DFT results

Calculations on Al3 In3 N4 P2 [P3m1, trigonal] with DFT (LDA) yield a theoretical band gap of 0.00 eV.
With DFT-PBEsol, we obtain for In2 S1 Te1 [Fmmm, orthorhombic] (at p = 1 GPa) a theoretical band gap of 0.00 eV.
Calculations on Ge2 Si2 V1 W1 [P4mm, tetragonal] with DFT-PBE yield a theoretical band gap of 0.00 eV.
With DFT (LDA), we obtain for Br1 F1 N2 Ti2 [Pmm2, orthorhombic] a theoretical band gap of 0.49 eV.
Calculations on In2GaTe2Se [P3m1] with DFT-r2SCAN yield a theoretical band gap of 0.00 eV.
Calculations on YScAlN3 [P3m1] with DFT-PBEsol yield a theoretical band gap of 0.21 eV.
With DFT (LDA), we obtain for a freestanding sheet of Se4 V1 W1 (biaxial strain ε∥ = +4%) a theoretical band gap of 0.00 eV.
With optB88-vdW, we obtain for Ga6Al2TeSe7 [P3m1] (at 8 GPa) (remark: doubtful: the gap is so narrow that the bands may be crossed or inverted) a theoretical band gap of 0.08 eV.
With DFT-PBEsol, we obtain for Bi1 Na1 O6 Zr2 [Pmm2, orthorhombic] a theoretical band gap of 3.09 eV.
Calculations on rutile TiO2 [P42/mnm] with GW (G₀W₀@PBE) yield a theoretical band gap of 3.18 eV. Measurements on it find a band gap of 3.05 eV (rutile, approximate).
Calculations on O3 Pb1 Zr1 [Pm-3m, cubic] (at the lattice parameters of PbTiO3) with DFT-HSE06 yield a theoretical band gap of 3.45 eV.
Calculations on Pd8Ge3Si [Pmm2] (at 4 GPa) with DFT-PBEsol yield a theoretical band gap of 0.00 eV.
With DFT (LDA), we obtain for Ga2 Se1 Te1 [P3m1, trigonal] (at p = 8 GPa) (remark: doubtful: the gap is so narrow that the bands may be crossed or inverted) a theoretical band gap of 0.02 eV. Experiment gives GaTe0.5Se0.5 (alloy, monoclinic, C2/m) a band gap of 1.8 eV (nanostructure, photoluminescence).
Calculations on Eu2 Se1 Te1 [R-3m, rhombohedral] (-0.8% (0001) biaxial strain) with DFT-PBE yield a theoretical band gap of 0.00 eV.
With GW (G₀W₀@LDA), we obtain for S2 W1 [P6_3/mmc, hexagonal] a theoretical band gap of 1.36 eV. Measurements on it find a band gap of 1.4 eV (bulk, indirect).
With HSE06@PBE, we obtain for Sr2OS [R-3m] a theoretical band gap of 3.54 eV.